Calculated properties

r²SCAN run on Au2Zn3Sn2 (P6_3/mmc, hexagonal) finished: lattice parameter a = 4.488 angstrom, unit-cell parameter c = 15.90 angstrom
r²SCAN run on 211 MAX phase Ta2AlC, iron at the aluminum position (FeAl), 1-in-8 replacement finished: lattice parameter a = 3.075 angstrom, unit-cell parameter c = 13.94 angstrom, avg. dopant–NN distance (12 neighbors) = 2.960 angstrom, relative variation of the volume per atom = -0.072 %
GGA-PBEsol run on Ba3NbFe2O9 (P-3m1), La substituting for Ba (site 2 of 2), 11.1% La finished: lattice parameter a = 5.580 angstrom, unit-cell parameter c = 6.868 angstrom, avg. dopant–NN distance (12 neighbors) = 2.713 angstrom, relative variation of the volume per atom = -0.585 %
r²SCAN run on Sr2TaNb4O9 (P4/mmm, tetragonal) finished: lattice parameter a = 4.147 angstrom, unit-cell parameter c = 12.05 angstrom
r²SCAN+D3(BJ) run on ZrPtS3Te (P3m1, trigonal) finished: lattice parameter a = 3.718 angstrom, unit-cell parameter c = 11.44 angstrom, crystal density = 6.184 g/cm3, mean nearest-neighbour (NN) spacing = 2.541 angstrom, average distance from Te to its 3 nearest neighbors = 2.600 angstrom
r²SCAN run on Sc2C (R-3m) finished: lattice parameter a = 3.335 angstrom, unit-cell parameter c = 16.55 angstrom; vs experiment: a = 3.337, c = 16.346 Å (295 K, powder X-ray diffraction)
HSE run on KMgAsO4 (C2, monoclinic) finished: lattice parameter a = 5.591 angstrom, unit-cell parameter c = 7.957 angstrom, crystal density = 2.701 g/cm3, mean nearest-neighbour (NN) spacing = 1.875 angstrom, average distance from Mg to its 4 nearest neighbors = 1.946 angstrom
HSE run on RbCdIrCl6 (C2, monoclinic) finished: lattice parameter a = 6.575 angstrom, unit-cell parameter c = 7.286 angstrom, crystal density = 3.670 g/cm3, mean nearest-neighbour (NN) spacing = 2.492 angstrom, average distance from Rb to its 6 nearest neighbors = 3.319 angstrom
r²SCAN run on boron carbide (B13C2), nitrogen at the boron position (NB) (next to 6 B), dopant: N, 1.92% finished: lattice parameter a = 5.622 angstrom, unit-cell parameter c = 12.09 angstrom, avg. dopant–NN distance (6 neighbors) = 1.783 angstrom, relative variation of the volume per atom = -0.774 %
r²SCAN run on TiPdZnAl (F-43m) finished: lattice parameter a = 6.191 angstrom, crystal density = 6.903 g/cm3, mean nearest-neighbour (NN) spacing = 2.681 angstrom, shortest interatomic distance = 2.681 angstrom
r²SCAN run on L12 TaRh3 (Pm-3m), Ru substituting for Ta, 1 in 8 finished: lattice parameter a = 3.857 angstrom, avg. dopant–NN distance (12 neighbors) = 2.700 angstrom, relative variation of the volume per atom = -0.523 %
r²SCAN run on ZrTe3, two-dimensional crystal finished: lattice parameter a = 3.989 angstrom, cell length b = 5.982 angstrom, vertical distance between the top and bottom atoms = 6.755 angstrom